* Lu2Pd2Si in Immm, orthorhombic: DFT (PBEsol) bulk modulus 123 GPa
* RbK2OCl in P4/mbm: MACE-MPA-0+D3(BJ) (machine-learned potential) bulk modulus 25 GPa
* ordered Cs0.75Rb0.25Au in Pm-3m, cubic: PET-MAD-S 1.6 (machine-learned potential) bulk modulus 11 GPa
* AlGe3C3N in Pm, monoclinic: HISS bulk modulus 212 GPa
* NbOsAs in F-43m, cubic: PET-OMat-S (machine-learned potential) bulk modulus 189 GPa
* Ag3SF in R3, rhombohedral: SevenNet-0 (machine-learned potential) bulk modulus 40 GPa
* Al5P3Se3 in Pmm2, orthorhombic: PET-MAD-S 1.6 (machine-learned potential) bulk modulus 57 GPa
* GaAlSb2 in P21/m: DFT (r2SCAN) bulk modulus 52 GPa
* NaAu3TiS4 in P-43m: PET-MAD-S 1.6 (machine-learned potential) bulk modulus 55 GPa
* ordered Si0.25Ge0.75N in Pm, monoclinic: PET-OMat-S (machine-learned potential) bulk modulus 121 GPa
* Ba2SrCaC4O12 in Pm: DFT (PBEsol) bulk modulus 60 GPa
* Cu2ZnI3Cl in Cm: GFN1-xTB (tight binding) bulk modulus 31 GPa
* trititanium tetranitride in R-3m, rhombohedral: PET-OMAD-S (machine-learned potential) bulk modulus 227 GPa; vs expt.: Ti3N4 (I-43d): bulk modulus = 290 GPa (X-ray P-V equation of state in a diamond anvil cell)
* Ti4ZnInC2 in P-6m2: DFT (PBEsol) bulk modulus 135 GPa
* Ag2ZnCl4 in I-42m, tetragonal: GFN1-xTB (tight binding) bulk modulus 17 GPa
* ordered In0.75Al0.25As0.5Sb0.25P0.25 in Cm, monoclinic: PET-OMAD-S (machine-learned potential) bulk modulus 56 GPa
* PdCu2In in P4/mmm, tetragonal: PET-OMAD-S (machine-learned potential) bulk modulus 135 GPa
* ordered ZnS0.4Te0.6 in I-4m2, tetragonal: MACE-MPA-0 (machine-learned potential) bulk modulus 50 GPa
* Zr3InN in Pm-3m, cubic: DFT (PBEsol) bulk modulus 151 GPa
* Ca2Zr3O8 in C2/m, monoclinic: rigid-ion Morse (force field) bulk modulus 116 GPa
* CsCdBiBr6 in P312: DFT (PBEsol) bulk modulus 12 GPa
* VWS3Se in P3m1: rVV10 bulk modulus 53 GPa
* Na2HgSnSe2S2 in C2: DFT (r2SCAN) bulk modulus 27 GPa
* CaY2SnO6 in R3, rhombohedral: DFT (PBEsol) bulk modulus 134 GPa
* ordered Cs0.5Rb1.5Se in P-4m2, tetragonal: SevenNet-l3i5 (machine-learned potential) bulk modulus 13 GPa
* ScZrBi in I4/mmm, tetragonal: DFT (PBEsol) bulk modulus 82 GPa
* W2Pt3 in I4/mmm: DFT (r2SCAN) bulk modulus 294 GPa
* ScZrTi2P2 in I4mm, tetragonal: DFT (PBEsol) bulk modulus 143 GPa
* KAuO in I4/mmm, tetragonal: DFT (PBEsol) bulk modulus 33 GPa
* WV2Ru5 in Fmm2, orthorhombic: DFT (PBEsol) bulk modulus 292 GPa
* WC-type ruthenium monoboride: DFT (r2SCAN) bulk modulus 324 GPa; vs expt.: bulk modulus = 261 GPa (powder)
* CuHg2InTe4 in I-42m, tetragonal: DFT (PBEsol) bulk modulus 46 GPa